Calculated properties

Q: What does PET-OMat-S (machine-learned potential) give for Al2AsP [P-4m2, #115]?
A: The average volume per atom is 22.2 Å³ per atom.

Task: estimate the PET-MAD-S 1.6+D3(BJ) (machine-learned potential) result for Sc4Se3STe2 [C2, #5] (-2% biaxial strain in the (010) plane).
Answer: strain energy Es 8.692 meV/atom and avg. in-plane stress (+ = tension) -2.854 GPa

Q: What does DFT-PBEsol give for K2Se2P2TeS [P1, #1]?
A: The orientationally averaged effective hole mass (harmonic average) is 1.109 m0, the G_Hill is 4.18 GPa, the Hill-averaged Young's modulus is 10.91 GPa, the highest Gamma-point phonon wavenumber of the calculated cell is 555.4 cm^-1, the Poisson's ratio νH in the Hill approximation is 0.306 and the polycrystalline longitudinal sound velocity is 2.250 km s⁻¹.

Task: estimate the DFT-r2SCAN result for β-tellurium trioxide.
Answer: frequency of the lowest Γ-point optical mode (negative values denote imaginary frequencies) 228.8 cm^-1, direction-averaged lattice contribution to the thermal conductivity at room temperature 60.37 W/m·K, in-plane (⊥ c) lattice thermal conductivity at room temperature 51.37 W/m·K, c-axis lattice thermal conductivity at room temperature 78.38 W/m·K and κl,avg (300 K, no isotope scattering) 62.70 W/m·K

Q: What does DFT-r2SCAN give for GaFe7 [Fm-3m, #225]?
A: The average volume per atom is 12.2 Å³ per atom.

Task: estimate the PBEsol+U result for AuLaO2 [P63/mmc, #194].
Answer: average volume per atom 19.1 Å³ per atom

Task: estimate the DFT-r2SCAN result for Mg4IrPdLa2 [Amm2, #38].
Answer: density of states within about 0.2 eV of the Fermi energy 0.559 states/eV per atom

Q: What does DFT-r2SCAN give for ZnAu2Pd [I-4m2, #119] (on the lattice of NiAu2Zn)?
A: The frequency of the lowest Γ-point optical mode (negative values denote imaginary frequencies) is 110.8 cm^-1.

Q: What does SevenNet-l3i5 (machine-learned potential) give for RuCaBa2O6 [I4/m, #87] (remark: not the ground state)?
A: The G_Hill is 38.03 GPa, the Hill-averaged Young's modulus is 102.3 GPa, the elastic tensor component C11 is 173.2 GPa, the elastic tensor component C12 is 80.57 GPa, the elastic tensor component C13 is 74.45 GPa and the elastic tensor component C33 is 184.2 GPa.

Q: What does DFT-PBEsol give for B1 radium selenide (remark: without LO-TO splitting)?
A: The maximum zone-center phonon frequency (no LO-TO splitting) is 94 cm^-1.

Q: What does GW (G0W0 from r2SCAN) give for HfBi2CaO6 [R3, #146] (-1.2% biaxial strain in the (0001) plane)?
A: The calculated band gap Eg is 4.47 eV.

Q: What does DFT-r2SCAN give for Rb6Fr2Te3Se [Fmm2, #42]?
A: The cell length a is 12.14 Å, the b-axis lattice constant is 12.15 Å, the c-axis length is 17.16 Å, the density is 3.728 g/cm3 and the ⟨dNN⟩ is 3.634 Å.

Q: What does DFT-PBEsol give for Cu2InLaO4 [P-3m1, #164]?
A: The bulk modulus is 112 GPa.

Task: estimate the DFT-PBEsol result for InGa2Al2Sb5 [Cm].
Answer: polycrystalline longitudinal sound velocity 4.149 km s⁻¹, transverse acoustic velocity vT in polycrystalline form 2.341 km s⁻¹ and Debye temperature (elastic) 249.7 K

Q: What does r2SCAN+SOC give for Al3GaTi2 [R-3m, #166]?
A: The average volume per atom is 15.6 Å³ per atom.

Task: estimate the HSE12 result for AgPdRhHf [Pmmm, #47].
Answer: average volume per atom 16.0 Å³ per atom

Task: estimate the r2SCAN+rVV10 result for ZrTaSnSe6 [P3m1].
Answer: average volume per atom 24.6 Å³ per atom

Task: estimate the DFT-PBEsol result for GaAlN2 [R3m] (+2% biaxial strain in the (10-10) plane, other dimensions held).
Answer: frequency of the lowest Γ-point optical mode (negative values denote imaginary frequencies) 113.2 cm^-1, average ε∞ 5.380 and n∞ (orientational average) 2.320
Experiment gives Al0.5Ga0.5N (alloy, P63mc) an electronic permittivity of 4.4 (film, in the basal plane, infrared ellipsometry).

Q: What does DFT-r2SCAN give for InGa2N2As [Imm2] (+0.75% biaxial strain in the (001) plane)?
A: The calculated band gap Eg is 0.00 eV.

Q: What does DFT (LDA) give for Fe2LiIO6 [R3, #146] (on the lattice of LiNi2IO6)?
A: The max. atomic spin moment ms is 3.280 μB.

Task: estimate the DFT-r2SCAN result for HgCs2ClBr3 [Immm, #71] (-1% biaxial strain in the (100) plane).
Answer: average volume per atom 38.4 Å³ per atom

Q: What does DFT-r2SCAN give for Rh2RuHfB [P4/mmm, #123]?
A: The bulk resistivity at room temperature is 37.9 μΩ·cm.

Q: What does DFT-HSE06 give for In3Al2P3As2 [Imm2] (+2% biaxial strain in the (001) plane, other dimensions held)?
A: The calculated band gap Eg is 1.41 eV.

Task: estimate the PET-OMat-S+D3(BJ) (machine-learned potential) result for In2Al2GaBAs6 [Cm, #8].
Answer: G_Hill 34.96 GPa, Hill-averaged Young's modulus 89.76 GPa, highest Gamma-point phonon wavenumber of the calculated cell 574.4 cm^-1, ΔH_mix relative to GaAl4BAs6 (Cm) and GaIn4BAs6 (Cm) -2.977 meV/atom, Poisson's ratio νH in the Hill approximation 0.284 and empirically estimated Vickers hardness 5.279 GPa

Task: estimate the OFR2 result for Li4KNBr2 [R-3m, #166] (remark: doubtful: it includes the strain energy of another functional's geometry).
Answer: formation energy -1.09 eV per atom

Q: What does DFT-HSE06 give for cesium tetrafluoroaluminate [P4/mmm, #123]?
A: The calculated direct band gap is 9.825 eV.

Task: estimate the SCAN+rVV10 result for RbPSe3 [Immm].
Answer: formation energy -0.61 eV per atom

Task: estimate the DFT-r2SCAN result for cobalt distannide [I4/mcm, #140] (-3% uniaxial strain along [110]).
Answer: cell length a 6.241 Å, c-axis length 5.475 Å, density 9.237 g/cm3, ⟨dNN⟩ 2.688 Å, shortest Co–neighbor distance in the first coordination shell 2.669 Å and maximum distance from Co to its first-shell neighbors 2.737 Å
As measured, unstrained CoSn2 (I4/mcm) has a = 6.362 Å (295 K, X-ray diffraction).

Task: estimate the DFT-PBEsol result for dipotassium ditelluride [Pbam, #55] (remark: doubtful).
Answer: average ε∞ 8.204 and n∞ (orientational average) 2.864

Q: What does DD-r2SCANH give for Zn2Ge2P3Sb [C2, #5] (-1.2% uniaxial strain along [010])?
A: The calculated band gap Eg is 1.38 eV.

Task: estimate the DFT-PBEsol result for rocksalt sodium bromide.
Answer: average volume per atom 26.1 Å³ per atom
Measurements on NaBr (Fm-3m) find a volume of 26.65 Å³/atom (305 K, diffraction).

Q: What does PBEsol+D4 give for In3AuAs2Te2 [P-4m2, #115]?
A: The average volume per atom is 29.8 Å³ per atom.